Within hybrid DFT (HSE06), a neutral Pt-on-Si antisite in Ba2PtSi [R3m] (28-atom cell) is found to have a density of states within about 0.4 eV of the Fermi level of 0.655 states/eV per atom. HfNb₂TiO₈ [Pm] was studied in DFT-PBEsol, where its density of states within about 0.4 eV of the Fermi level equals 0.238 states/eV per atom. Within GAM, In₆Al₃GaP₂As₈ [C2] (remark: doubtful: it includes the strain energy of another functional's geometry) is found to have a formation energy of -0.01 eV per atom. Within DFT (r2SCAN), S substituting for Se (site 1 of 4) in Zn3In2Se6 [R3] (1 in 18) is found to have a lattice constant a of 6.982 Å, a lattice constant c of 19.92 Å, a mean distance from the doped site to its 4 nearest neighbours of 2.450 Å and a change in volume per atom of -1.024 %. Within DFT-PBEsol, CaInAs [P4/nmm] is found to have a volume of 26.2 Å³ per atom. Within hybrid DFT (HSE06), the (1 0 0) surface plane of YIrZn [Cmcm] (8.3 Å thick film) (remark: doubtful: it includes the strain energy of another functional's geometry) is found to have a surface energy of 1.43 J/m². Within rev-vdW-DF2, the (0 1 0) surface plane of HfMoN₂ [Pnma] (6.0 Å thick film) is found to have a density of states within about 0.2 eV of the Fermi level of 0.446 states/eV per atom. Al substituting for Ge (site 1 of 5) in Ti4GaGe7 [C2] (1 in 28) was studied in DFT (r2SCAN), where its lattice constant a equals 5.182 Å, its lattice constant b equals 5.184 Å, its lattice constant c equals 14.48 Å, its mean distance from the doped site to its 12 nearest neighbours equals 2.847 Å and its change in volume per atom equals 0.023 %. Within r²SCAN+rVV10, the point defect V_Pd× (site 3 of 4) in NbCr₂Pd₉ [P4/mmm] (48-atom cell, μi = μi(pure element)) (remark: doubtful: it includes the strain energy of another functional's geometry) is found to have a formation energy of 2.03 eV. pyrite-type palladium disulfide was studied in MACE-MPA-0 (machine-learned potential), where its volume equals 17.4 Å³ per atom. Experimentally, PdS2 (Pbca) has a volume of 18.99 Å³/atom (diffraction). SnSTe [Imma] was studied in DFT-PBEsol, where its volume equals 27.4 Å³ per atom. The point defect Cd_Ti in TiCoGe [P31m] (1 in every 9 substituted) was studied in DFT-PBEsol, where its lattice constant a equals 6.110 Å, its lattice constant c equals 3.736 Å, its mean distance from the doped site to its 15 nearest neighbours equals 2.884 Å and its change in volume per atom equals 1.301 %. The (0 0 1) surface plane of CrRh₂Te₄ [C2/m] (11.8 Å thick film) was studied in DFT-PBEsol, where its surface energy equals 1.11 J/m². GaBAl₃N₅ [Cm] was studied in MS2 (remark: doubtful), where its hole mass (harmonic mean over directions) equals 0.806 m_e. Cr₃Rh₄ [C2/m] was studied in HSE12, where its calculated band gap equals 0.00 eV. The (100) surface of BaPtNiAl5 [Imm2] (10.3 Å film) was studied in hybrid DFT (HSE06), where its density of states within about 0.2 eV of the Fermi level equals 0.432 states/eV per atom. Within DFT (r2SCAN), the (1 0 1) surface plane of Mg₄HfAg₅ [P4/mmm] (12.5 Å thick film) is found to have a work function of 3.86 eV. Within DFT (r2SCAN), Zr₃Ti₂Ag [P4/mmm] is found to have a formation energy of -0.01 eV per atom. Sn₃SiO₈ [Immm] was studied in hybrid DFT (HSE06), where its calculated band gap equals 3.34 eV. A neutral Ru-on-Rh antisite (site 2 of 2) in Ru2Rh3CoAl6 [I4/mmm] (24-atom cell, from the pure elements) was studied in DFT (LDA) (remark: doubtful: it includes the strain energy of another functional's geometry), where its formation energy equals 0.87 eV. Within DFT (r2SCAN), CaLa₂Ag₅Au [Amm2] is found to have a calculated band gap of 0.00 eV. Within PET-OMAD-S (machine-learned potential), the point defect Pd_Te× (5-fold site) in LaPd₆Te₂ [Cm] (36-atom cell, μi = μi(pure element)) is found to have a formation energy of 2.56 eV. A neutral Mg-on-Si antisite in Mg2Si [Fm-3m] (48-atom cell) was studied in WC (remark: doubtful), where its net spin moment of the cell equals 0.000 μB. Within hybrid DFT (HSE06), the point defect V_Br× in CoTeBr [Cm] (36-atom supercell) (remark: doubtful: the run may have ended in a false, metastable or unconverged electronic or spin state) is found to have a calculated widest gap near the Fermi level of 0.781 eV, a calculated gap between filled and empty levels of 0.781 eV and a largest spin moment on one atom of 0.988 μB.